First-principles data

We ran PET-MAD-S 1.6 (machine-learned potential) on As_S (site 1 of 4) in Pb5Sn2S4Se3 [C2] (sublattice concentration 1/8) and found that its substitution energy is 1.08 eV. When magnesium metasilicate [C2/m] is calculated with PBE, the energy of formation is -2.70 eV/atom. When MgSiO3 (enstatite, Pbca) is measured, the formation enthalpy is -1546.8 kJ/mol (298 K). When a (11-20) slab of AgAuIn2O4 [P-6m2] (6.6 Å thin film) is calculated with MACE-MPA-0 (machine-learned potential), the surface energy is 0.74 J/m2. We ran revPBE on a (110) slab of Li2ScAg2 [C2/m] (10.4 Å thin film) (remark: doubtful: it includes the strain energy of another functional's geometry) and found that its surface energy is 0.79 J/m2. When Ni2In3 [P-3m1] is calculated with PBEsol, the energy of formation is -0.22 eV/atom. Experimentally, it has a formation enthalpy of -104 kJ/mol (at 298 K). When the (111) surface of NiSi2 [Fm-3m] (9.4 Å film) is calculated with PBE, the density of states within about 0.2 eV of the Fermi level is 0.316 states/eV per atom. When a (11-20) slab of InAu2BiSb2 [R3m] (9.3 Å thin film) is calculated with PET-OMat-S (machine-learned potential), the surface energy is 0.35 J/m2. When a (110) slab of CsCl-type TiRu (6.5 Å thin film) is calculated with r²SCAN, the surface energy is 2.82 J/m2. When a (11-20) slab of InGaAlN3 [P3m1] (9.8 Å thin film) is calculated with vdW-DF2, the calculated band gap is 1.07 eV. When In3P2Sb [I-4m2] is calculated with r²SCAN, the bulk modulus is 58 GPa. When P_O (site 2 of 3) in CaMg4O5 [R-3m] (20% P doping) is calculated with PBEsol, the lattice constant a is 3.135 Å, the lattice constant c is 41.08 Å, the mean distance from the doped site to its 6 nearest neighbours is 2.572 Å and the change in volume per atom is 14.82 %. We ran PBE on Pt_Si^0 (4-fold site) in Pt2Si3 [P63/mmc] (Pt-rich environment, 30 atoms per supercell) (remark: doubtful: it includes the strain energy of another functional's geometry) and found that its defect formation energy is -0.26 eV. We ran PBEsol on S_i^0 in ordered Cd0.5Mg0.25Zn0.25S0.75Te0.25 [Pm] (32-atom supercell, referenced to the pure elements) and found that its defect formation energy is 1.20 eV. When the (10-10) surface of TaNb2N3 [R32] (4.4 Å film) is calculated with PET-MAD-S 1.6 (machine-learned potential), the surface energy is 3.30 J/m2. When ordered Si0.875Ge0.125 [R3] is calculated with MACE-MPA-0 (machine-learned potential) (remark: doubtful), the energy of mixing from Ge and Si in the R-3 structure is 7.764 meV/atom. When BiSbSeTe2 [Cm] is calculated with HSE06@PBE, the calculated smallest direct gap is 0.237 eV.